Calculated properties

Calculations on Ti5S2Se6Te2 [P3m1, #156] (+2% biaxial strain in the (0001) plane) with rVV10 yield a cell volume per atom of 23.6 A^3/atom. With N12, we obtain for wurtz-kesterite ZnCu2SiS4 a cell volume per atom of 17.6 A^3/atom. Experiment gives ZnCu2SiS4 (Pmn21) a volume of 18.26 Å³/atom (296 K, diffraction). Calculations on ordered Ba0.75Ca0.25 [P4/mmm, #123] with PET-MAD-S 1.6 (machine-learned potential) yield a cell volume per atom of 57.8 A^3/atom. Calculations on HfPd6Cd [P4/mmm] with rMS-RPBEl yield a cell volume per atom of 15.8 A^3/atom. With HSE06, we obtain for MgScV2N [P4/mmm] a cell volume per atom of 14.0 A^3/atom. With LDA, we obtain for TlK2CsCl4 [P2/m, #10] (+1.6% biaxial strain in the (001) plane) a cell volume per atom of 31.2 A^3/atom. Calculations on Ta2Fe2MoNi [C2/m] with EAM (force field) yield a cell volume per atom of 14.0 A^3/atom. Calculations on BiAgCs2Br6 double perovskite (at 4 GPa) with TM yield a cell volume per atom of 31.7 A^3/atom. Calculations on AlInPAs [P3m1, #156] (-4.5% uniaxial strain along [1-100]) with N12 yield a cell volume per atom of 23.1 A^3/atom. With HSE06, we obtain for HfLaSrBaO6 [Cm, #8] a cell volume per atom of 16.2 A^3/atom. With HISS, we obtain for AlGa3Sb3As [Pm, #6] a cell volume per atom of 27.0 A^3/atom. With BEEF-vdW, we obtain for In3Te2 [C2/m, #12] a cell volume per atom of 34.1 A^3/atom. With LDA, we obtain for ScSbSe3 [P21/m] a cell volume per atom of 25.0 A^3/atom. Calculations on SrRh2B2N [I4/mmm] (at 5 GPa) with r2SCAN yield a cell volume per atom of 12.2 A^3/atom. With LDA, we obtain for GaTiSi [Cmcm, #63] (at 12 GPa) a cell volume per atom of 13.3 A^3/atom. With N12, we obtain for Al3InB2Sb6 [P3m1, #156] a cell volume per atom of 25.7 A^3/atom. With LDA, we obtain for ZnSiSb2 [I-42d, #122] a cell volume per atom of 26.6 A^3/atom. Calculations on MgAgCu2 [I-4m2] with PET-OMAD-S (machine-learned potential) yield a cell volume per atom of 14.2 A^3/atom. With r2SCAN, we obtain for CsRbLi2Zn2O4 [C222] a cell volume per atom of 14.6 A^3/atom. Calculations on 1T-HfS2 [P-3m1, #164] with r²SCAN+D3(BJ) yield a cell volume per atom of 22.2 A^3/atom. Calculations on Hf3BN2 [Immm, #71] with HSE06 yield a cell volume per atom of 12.3 A^3/atom. Calculations on hcp Ir with PBEsol+SOC yield a cell volume per atom of 14.1 A^3/atom. Experiment gives Ir (Fm-3m) a volume of 14.15 Å³/atom (diffraction). Calculations on SrSb2SnO6 [R3, #146] (at 4 GPa) with r²SCAN+SOC yield a cell volume per atom of 14.9 A^3/atom. With r²SCAN+rVV10, we obtain for zincblende MgSe a cell volume per atom of 26.0 A^3/atom. Calculations on ordered Mg0.75Cd0.25O [C2/m, #12] with PET-MAD-S 1.6 (machine-learned potential) yield a cell volume per atom of 10.3 A^3/atom. With r2SCAN, we obtain for SnAu2Ba2SbGe4 [Amm2, #38] a cell volume per atom of 25.0 A^3/atom. With LDA, we obtain for AlGa4As2P3 [Imm2, #44] a cell volume per atom of 20.7 A^3/atom. Calculations on Ag2Hf2ScY [P-1, #2] with HSEsol yield a cell volume per atom of 21.6 A^3/atom. With MACE-MPA-0 (machine-learned potential), we obtain for Co2GeS4 [I-42m, #121] a cell volume per atom of 18.3 A^3/atom. With HSE06, we obtain for Ti [Fddd] a cell volume per atom of 17.2 A^3/atom. Experiment gives Ti (P63/mmc) a volume of 17.66 Å³/atom (diffraction). With OFR2, we obtain for MgBaSi3 [I-4m2, #119] a cell volume per atom of 22.0 A^3/atom. Calculations on Zn3SeTeS [Cc, #9] with r2SCAN yield a cell volume per atom of 23.4 A^3/atom.